First-principles data

crystal	symmetry	case	theory	remark	result	experimental value
In2TeS	-	ultrathin sheet	DFT (r2SCAN)	-	calculated bandgap 1.78 eV	-
Ga2S3	R-3c	(11-20) facet, d_slab = 6.2 Å	DFT-PBE	-	calculated smallest valence-to-conduction band gap at the same k-point 1.202 eV	bulk Ga2S3 (Cc): band gap 2.8 eV
Ga3Al2PAs4	Cm	-	PET-OMAD-S (machine-learned potential)	-	ΔEf -0.37 eV per atom	-
rock-salt SrTe	Fm-3m	-	PET-OMAD-S (machine-learned potential)	-	bulk modulus 33 GPa	bulk modulus 40 GPa (powder, high-pressure X-ray diffraction)
GaB2As3	Cmc21	(1 1 0) facet, d_slab = 16.1 Å	DFT-PBEsol	-	average nearest-neighbor distance 2.122 Å; film thickness measured between the outermost atomic centers 14.43 Å; shortest interatomic distance d_min 2.001 Å	-
Al5As3Sb2	Cm	-	PBEsol+D3(BJ)	doubtful	effective mass of electrons 0.34 m0	-
NaTh3	Pm-3m	-	DFT-PBEsol	-	lowest optical phonon frequency at Γ (imaginary shown as negative) 65.12 cm-1	-
SnSiO4	Cmmm	(0 1 0) facet, d_slab = 12.9 Å	PBE+D3	-	CBM depth below vacuum 6.20 eV	-
alpha-GeSe	Pnma	sheet, 2 layers	HSE06@PBE	-	calculated smallest valence-to-conduction band gap at the same k-point 1.487 eV	GeSe (Pnma): smallest direct gap 1.52 eV (nanostructure, 4 layers, diffuse reflectance)
Ti4NiPt3Si4	P-43m	-	DFT-PBEsol	doubtful	hole eff. mass (directional harmonic avg.) 0.824 m0	-
TaNbMo4P6	Cm	-	DFT (r2SCAN)	-	average DOS within approximately ±0.4 eV of the Fermi level 0.426 states/eV per atom	-
NaBiO2	C2/c	(0 0 1) facet, d_slab = 7.2 Å	revPBE	-	calculated smallest valence-to-conduction band gap at the same k-point 1.353 eV	-